According to r²SCAN, the (11-20) surface of RbK3Na2As2 (space group P3m1) (5.3 Å film) has a calculated direct gap Eg,dir of 0.352 eV.
According to HSE06, the (110) surface of Ag2ClBr (space group Fmm2) (8.1 Å film) has a calculated direct gap Eg,dir of 3.481 eV.
At the N12-SX level, the orthorhombic barium calcium sulfide Ba2CaS3(100) surface (space group Immm) (4.3 Å thick film) shows a calculated direct gap Eg,dir of 3.081 eV.
At the HSE06 level, the (110) surface of TiRhAs (space group F-43m) (6.2 Å film) shows a calculated direct gap Eg,dir of 0.293 eV.
At the HSE06 level, the cubic CdPo(110) surface (space group F-43m) (7.1 Å thick film) shows a calculated direct gap Eg,dir of 1.532 eV.
According to HSE12s, α-BaCu2Se2 has a calculated direct gap Eg,dir of 1.773 eV. Experimentally, BaCu2Se2 (Pnma) has a band gap of 1.63 eV (diffuse reflectance).
At the HISS+SOC level, a 2D form of orthorhombic ZrGeSeTe3 (space group Cmc21) (layer count 1) shows a calculated direct gap Eg,dir of 1.669 eV.
According to HSE06, the trigonal magnesium copper arsenide MgCuAs(11-20) surface (space group P3m1) (4.1 Å thick film) has a calculated direct gap Eg,dir of 1.436 eV.
According to HSE12s+SOC, a 2D form of rhombohedral HfSeH2 (space group R-3m) (N = 3 layers) has a calculated direct gap Eg,dir of 1.651 eV and a directionally averaged hole effective mass (harmonic mean) of 0.420 m_e.
At the HISS level, the tetragonal magnesium zinc telluride MgZn2Te3(100) surface (space group I-4m2) (6.5 Å thick film) shows a calculated direct gap Eg,dir of 3.036 eV.
According to r²SCAN+D3(BJ), rhombohedral Ag2TeCl6 (space group R-3) has a calculated direct gap Eg,dir of 2.862 eV.
According to LDA, the hexagonal lithium gold carbide LiAuC2(11-20) surface (space group P-6m2) (9.4 Å thick film) has a calculated direct gap Eg,dir of 1.349 eV.
At the r²SCAN+D4+SOC level, monoclinic rubidium zinc indium arsenide RbZnInAs2 (space group C2/m) shows a calculated direct gap Eg,dir of 0.738 eV.
At the N12 level, a 2D form of monoclinic RhSbSe4 (space group C2/m) (N = 4 layers) shows a calculated direct gap Eg,dir of 0.884 eV.
According to HSE06, orthorhombic TlPS3 (space group Immm) has a calculated direct gap Eg,dir of 2.844 eV.
At the HSE06 level, the monoclinic lead zirconium oxide PbZrO3(100) surface (space group P21/c) (13.9 Å thick film) shows a calculated direct gap Eg,dir of 3.972 eV.
At the HSE06 level, K2NiF4-type Ca2SiO4 shows a calculated direct gap Eg,dir of 6.952 eV.
According to PBEsol, the (100) surface of Mg5STe4 (space group I-4m2) (4.5 Å film) (remark: doubtful: the cells may differ in a second way, such as a distortion that only some of them made, so their differences needn't come from the stated change) has a calculated direct gap Eg,dir of 2.091 eV.
At the r²SCAN level, the orthorhombic barium zinc oxide BaZnO2(100) surface (space group Pnma) (11.9 Å thick film) shows a calculated direct gap Eg,dir of 1.826 eV.
According to HISS, the (11-20) surface of BaCuBi (space group P-6m2) (9.3 Å film) has a calculated direct gap Eg,dir of 0.896 eV.
At the r²SCAN level, the tetragonal Pb4CdS3Se2(100) surface (space group I4mm) (4.2 Å thick film) shows a calculated direct gap Eg,dir of 2.120 eV.
At the HSE06+D3 level, a 2D form of monoclinic Bi2Sb2Se3Te3 (space group P2/m) (N = 2 layers) shows a calculated direct gap Eg,dir of 0.649 eV.
According to r²SCAN, the monoclinic TlHClBr(010) surface (space group Cm) (7.5 Å thick film) has a calculated direct gap Eg,dir of 3.808 eV.
At the r²SCAN level, the rhombohedral Al5PAsSb3(11-20) surface (space group R3m) (6.3 Å thick film) shows a calculated direct gap Eg,dir of 0.410 eV.
At the HSE06+D3 level, a 2D form of monoclinic SnSSe (space group P2/m) (layer count 1) shows a calculated direct gap Eg,dir of 1.857 eV.
According to HSEsol, the trigonal LaHfSbO6(11-20) surface (space group P312) (10.8 Å thick film) has a calculated direct gap Eg,dir of 4.444 eV.
At the sX-LDA level, a 2D form of rhombohedral Bi2S2Te (space group R3m) (N = 2 layers) shows a calculated direct gap Eg,dir of 0.733 eV.
At the HISS level, a slab model of the (110) surface of calcium tin selenide Ca3SnSe4 (approximately 12 Å thick, {100} in cubic notation, with magnesium replacing the outermost calcium) shows a calculated direct gap Eg,dir of 1.985 eV.
According to HSEsol, monoclinic lead tin sulfide Pb3SnS4 (space group P21/m) has a calculated direct gap Eg,dir of 1.132 eV.
At the HISS+SOC level, a 2D form of monoclinic Pt3Se4Te2 (space group Cm) (layer count 1) shows a calculated direct gap Eg,dir of 1.650 eV.
According to HSE06, the trigonal sodium silver thallium selenide NaAg2TlSe2(11-20) surface (space group P-3m1) (8.9 Å thick film) has a calculated direct gap Eg,dir of 1.496 eV.
At the vdW-DF2 level, orthorhombic potassium barium bismuth oxide KBa2BiO5 (space group Immm) shows a calculated direct gap Eg,dir of 1.565 eV.